DFT results

We ran LDA on rhombohedral Sn2AuSb (R-3m) and found that its density of electronic states g(E) within roughly 0.2 eV on either side of the Fermi level is 0.437 states/eV per atom and its average v_F is 9.590 10⁵ m/s. We ran PBEsol on a thin film exposing the (110) face of SnVTi2 (film thickness ~12 Å, plane indexed on the ordered lattice, Pb replacing the outermost Sn atoms) and found that its net magnetic moment μ is 0.11 μB/atom. In the lab, undoped V2ZrO7 (Pa-3) shows an optical gap of 2.05 eV (ceramic, 298 K, UV-vis absorption). We ran r2SCAN on yttrium substituting for zirconium in cubic V2ZrO7 (Pa-3) (sublattice concentration 1/4) and found that its calculated maximum gap around the Fermi energy is 2.974 eV and its calculated HOMO-LUMO energy gap ΔE_HL is 0.000 eV. We ran r2SCAN+rVV10 on Ir substituting for Co in ZrCoNiSn (F-43m) (1 in 8) (remark: doubtful: a missing or small moment may come from starting with too little spin, or none) and found that its substitution energy is -0.72 eV. When Cs2VF4 (I4/mmm) is calculated with PBEsol (remark: not the ground state), the largest atomic spin magnetic moment is 2.338 μB. As measured, Ni3Ta (I4/mmm) has a volume of 12.26 Å³/atom (diffraction). When D022 Ni3Ta is calculated with EAM (force field), the atomic volume is 11.9 Å3/atom. When a neutral beryllium vacancy (12-fold site) in tetragonal WBe12 (I4/mmm) (tungsten-rich, 52 atoms/cell) is calculated with PBEsol, the defect formation energy is 1.61 eV. When Sn3Ge2 (Imm2) is calculated with HSE06, the calculated electronic band gap is 0.00 eV. When the (101) surface of BaBiS2F (P4/nmm) (11.8 Å film) is calculated with HISS, the IP is 4.89 eV. When a thin film exposing the (100) face of TiEuO3Cl (approx. thickness 9 Å, Se instead of the outermost O) is calculated with HSE06, the calculated electronic band gap is 0.73 eV. When a neutral molybdenum-on-tungsten antisite defect in cubic Mo2WNb (Fm-3m) (32-atom supercell) is calculated with rev-vdW-DF2, the density of electronic states g(E) within roughly 0.4 eV on either side of the Fermi level is 0.513 states/eV per atom. We ran r2SCAN+SOC on Cd substituting for Ag in AgIBr2 (C2/m) (1 in 8) (remark: doubtful: it includes the strain energy of another functional's geometry) and found that its substitution energy is -0.74 eV.